Calculations on ScHfGa6 (P4/mmm) with GGA-PBEsol yield a lowest zone-centre optic mode frequency (negative when imaginary) of 87.39 1/cm, an e-ph resistivity at room temperature (I ∥ ab) of 12.38 micro-ohm cm, a phonon-limited resistivity along the c axis at room temperature of 11.45 micro-ohm cm, an electron-phonon coupling constant λ of 0.374 and a 300 K electron mean free path of 11.36 nm. Calculations on BiSbSe2Te (P21/m) (at 1 GPa) with r2SCAN+rVV10 yield a volume per atom of 29.2 Å³/atom. Calculations on LuCoH6 (R-3m) with r²SCAN yield a density of 7.145 g/cc, a mean distance to the closest neighbouring atom of 1.600 Å, a lattice parameter a of 4.200 Å, a c of 10.95 Å and an average nearest-neighbor distance at the 12-coordinate Lu site of 2.322 Å. With GGA-PBEsol, we obtain for SrCaNi2C2 (Fmmm) an electronic density of states near the Fermi level (within about 0.4 eV) of 0.452 states/eV per atom, a G_Hill of 41.33 GPa, a Young's modulus (Voigt–Reuss–Hill average) of 108.5 GPa, a highest Γ-point phonon frequency of the simulation cell of 816.0 1/cm, an enthalpy of mixing ΔH_mix from the P42/mmc end members CaNiC and SrNiC of 10.36 meV per atom and a Poisson's ratio νH in the Hill approximation of 0.313. Calculations on ScAl2Si (Cmcm) with PET-MAD-S 1.6 (machine-learned potential) yield a formation energy of -0.34 eV/atom. Calculations on BaSrSbF (P4/nmm) with PET-MAD-S 1.6 (machine-learned potential) yield a G_Hill of 12.53 GPa, a Young's modulus (Voigt–Reuss–Hill average) of 33.33 GPa, an elastic modulus C11 of 51.70 GPa, an elastic modulus C12 of 20.08 GPa, an elastic modulus C13 of 23.84 GPa and an elastic modulus C33 of 55.81 GPa. Calculations on Ba2SrSc (P4mm) with optB88-vdW (remark: doubtful) yield an average electron speed at the Fermi level of 1.986 10⁵ m/s. With PET-OMAD-S (machine-learned potential), we obtain for ordered AlP0.75Sb0.25 (Amm2) (uniaxial strain ε = -2.4% along [100]) an elastic strain energy of 3.474 meV per atom and an axial stress under uniaxial loading (tensile positive) of -2.062 GPa. With GGA-PBEsol, we obtain for Cs2TlCl3 (Immm) (+1.5% biaxial strain in the (001) plane, other dimensions held) an elastic strain energy of 1.925 meV per atom and an average of the two in-plane principal stresses (tension taken as positive) of 0.526 GPa. Calculations on MgAlIn2 (I-4m2) (+1.5% equibiaxial strain in (001)) with HSE06 (remark: doubtful) yield an elastic strain energy of 3.253 meV per atom. With GGA-PBEsol, we obtain for HfRuPdGa (I-4m2) a calculated E_gap of 0.00 eV. With r²SCAN, we obtain for KRb3Sr4BiAs3 (I4mm) a volume per atom of 41.5 Å³/atom. Calculations on high-pressure rhombohedral KO3Cl with WC yield a volume per atom of 15.8 Å³/atom. Experimentally, KO3Cl (P21/m) has a volume of 17.05 Å³/atom (diffraction). With HSE06, we obtain for Hg3Zn3SeTe5 (P3m1) a calculated E_gap of 0.43 eV. Calculations on Li2MgCdAs2 (P-4m2) with MACE-MPA-0 (machine-learned potential) yield a highest Γ-point phonon frequency of the simulation cell of 320.6 1/cm. With HSE06, we obtain for La2NiC2 (I4/mmm) a formation energy of -0.01 eV/atom.